DFT results

Ge5SiN8 in R-3m, under uniaxial strain of -3.6% in the [1-100] direction by GGA-PBEsol (remark: doubtful: two programs disagree under PBEsol) → E(ε) − E(0) 18.93 meV/atom
α-Si3N4, (0001)-plane biaxial strain: +0.75% by GFN1-xTB (tight binding) → average electron effective mass 0.86 m₀ [experimental value: Si3N4 (amorphous): electron mass 0.5 m_e (film, approximate value)]
Ru2NbVN4 in Cm, (001)-plane biaxial strain: -1.2% by GGA-PBE → calculated VBM–CBM gap 0.00 eV
B2 CoFe in Pm-3m by GGA-PBEsol → highest spin moment of any atom 2.755 Bohr magnetons, Hill-averaged Poisson ratio 0.295, isotropic aggregate V_P 6.446 km s⁻¹, isotropic aggregate V_S 3.474 km s⁻¹, Debye temperature Θ_D from the average sound velocity 519.5 K [experimental value: ordered moment 2.9 μB (for Fe, ordered alloy, neutron diffraction and magnetometer)]
GeSi5N8 in I-4 by GGA-PBEsol (remark: doubtful) → hole conductivity effective mass (directional harmonic mean) 1.374 m₀
K2NiF4-type Ba2SnO4 by GGA-PBEsol (remark: without LO-TO splitting) → ω_max(Γ) 595 cm^-1
InCuGa2O4 in P-6m2 by MACE-MPA-0 (machine-learned potential) → E_f -1.50 eV/atom
CuAu-type PtNi, at p = 4 GPa by WC → calculated VBM–CBM gap 0.00 eV [experimental value: Pt0.5Ni0.5 (alloy, disordered fcc, Fm-3m) at ambient pressure: band gap 0 eV (a metal, no gap)]
zinc-blende ZnS in F-43m by GGA-PBE (remark: without LO-TO splitting) → ω_max(Γ) 263 cm^-1 [experimental value: highest zone-centre phonon 277.5 cm⁻¹ (16 K, Raman scattering)]
Ag by r²SCAN → C44 45.83 GPa, Hill-averaged Poisson ratio 0.369, isotropic aggregate V_P 3.739 km s⁻¹, isotropic aggregate V_S 1.702 km s⁻¹, Debye temperature Θ_D from the average sound velocity 220.8 K [experimental value: C44 46.4 GPa (single crystal, 300 K, ultrasonic pulse-echo), Poisson's ratio 0.38 (298 K), longitudinal speed of sound 3.65 km/s (isotropic), transverse speed of sound 1.6 km/s (0.99 fine), Debye temperature 215 K (fcc, 298 K)]
CdCuBr4, two-dimensional crystal by HSE → highest spin moment of any atom 0.605 Bohr magnetons
Ni4N in P-43m by SevenNet-0 (machine-learned potential) → E_f 0.27 eV/atom